* Si$_2$GeO$_6$ (space group C2), (001) biaxial strain, ε = +0.8%: r2SCAN meta-GGA average volume per atom 13.1 A^3/atom
* Ti$_3$VO$_8$ (space group P$\bar{4}$m2): DFT (PBE) maximum site-projected spin moment 0.803 μB
* WSeTe, sheet: HSE06 hybrid DFT theoretical band gap 1.94 eV
* ordered PtGe$_{0.5}$Si$_{0.5}$ (space group P4/mmm), at a pressure of 8 GPa: DFT-LDA theoretical band gap 0.00 eV
* Sn6C5Ge (space group Pmm2): r2SCAN meta-GGA D$_{calc}$ 6.566 g/cm3, average nearest-neighbor distance ⟨d$_{NN}$⟩ 2.230 Å, a 3.663 Å, b-axis lattice constant 11.19 Å, unit-cell parameter c 5.216 Å, mean first-shell distance at the Sn site 2.217 Å
* hexagonal K3Bi (space group P63/mmc), on the lattice of K3Sb: PBE0 theoretical direct band gap 1.197 eV
* Si$_4$CSn$_3$ (space group Pm), +1.6% axial strain in the [100] direction: r2SCAN meta-GGA near-Fermi-level density of states (DOS, window half-width ≈ 0.2 eV) 0.196 states/eV per atom, strain energy 1.767 meV/atom, uniaxial stress (+ tensile, − compressive) 1.578 GPa
* Pt$_3$NiGe$_2$Si$_2$ (space group Pm): SevenNet-l3i5 (machine-learned potential) K$_0$ 156 GPa
* Pb$_3$S$_2$Se (space group P$\bar{3}$m1): r2SCAN meta-GGA elastic constant C$_{33}$ 84.39 GPa, elastic constant C$_{44}$ 48.49 GPa, ν$_H$ 0.265, speed of sound (longitudinal, polycrystalline) 3.613 km s⁻¹, S-wave velocity of the polycrystalline material 2.042 km s⁻¹, Debye characteristic temperature from elastic data 224.5 K
* Al (space group Fm-3m): DFT (PBEsol) near-Fermi-level density of states (DOS, window half-width ≈ 0.2 eV) 0.408 states/eV per atom, average electron speed at the Fermi level 14.30 10⁵ m/s
* GeOSe (space group P2$_1$3): DFT (PBEsol) lowest zone-center optical phonon frequency (negative if imaginary) 41.41 cm^-1
* SnSi7C5Ge3 (space group Pm), -1.5% biaxial strain in the (010) plane: DFT (PBEsol) near-Fermi-level density of states (DOS, window half-width ≈ 0.4 eV) 0.203 states/eV per atom, strain energy 5.341 meV/atom, average in-plane normal stress (+ tensile, − compressive) -3.670 GPa
* aluminum nitride (space group P6$_3$/mmc): rev-vdW-DF2 theoretical direct band gap 2.595 eV; vs measured: AlN (F-43m): smallest direct gap = 5.93 eV (film, spectroscopic ellipsometry)
* WMo$_2$ (space group Fmmm), (001) biaxial strain, ε = -0.75%: EAM (force field) average volume per atom 15.6 A^3/atom
* MoAl2B2 (space group Imm2), on the lattice of CrAl2B2: DFT (PBE) theoretical band gap 0.00 eV
* CuNi (space group R$\bar{3}$m), cell parameters taken from PdNi: rVV10 average electron speed at the Fermi level 2.947 10⁵ m/s, maximum site-projected spin moment 0.194 μB
* tetragonal barium titanate, under biaxial strain of +2.4% in the (100) plane, other dimensions fixed: PW91 (remark: doubtful: it includes the strain energy of another functional's geometry) strain energy -16.46 meV/atom
* ordered AlAs$_{0.875}$P$_{0.125}$ (space group Pmm2): GFN1-xTB (tight binding) Debye characteristic temperature from elastic data 333.2 K
* RbFeCl3 (space group P63/mmc): r2SCAN meta-GGA average volume per atom 25.8 A^3/atom
* LaLuY$_2$O$_6$ (space group Pm): r2SCAN meta-GGA average volume per atom 14.1 A^3/atom
* NiCuAl$_3$ (space group P3m1): LAK near-Fermi-level density of states (DOS, window half-width ≈ 0.2 eV) 0.189 states/eV per atom
* ScCu$_2$AlO$_4$ (space group C2/m): DFT (PBEsol) average volume per atom 11.3 A^3/atom
* ordered In$_{0.75}$Ga$_{0.25}$P (space group Amm2), at a pressure of 6 GPa: r2SCAN+D4 theoretical band gap 1.19 eV; vs measured: In0.75Ga0.25P (P63mc): band gap = 1.6 eV (nanostructure, 10 K, photoluminescence assigned to band-to-band emission)
* YGa$_5$ (space group P6/mmm): DFT (PBE) D$_{calc}$ 5.962 g/cm3, average nearest-neighbor distance ⟨d$_{NN}$⟩ 2.851 Å, a 5.575 Å, unit-cell parameter c 4.528 Å, mean first-shell distance at the Ga site 2.781 Å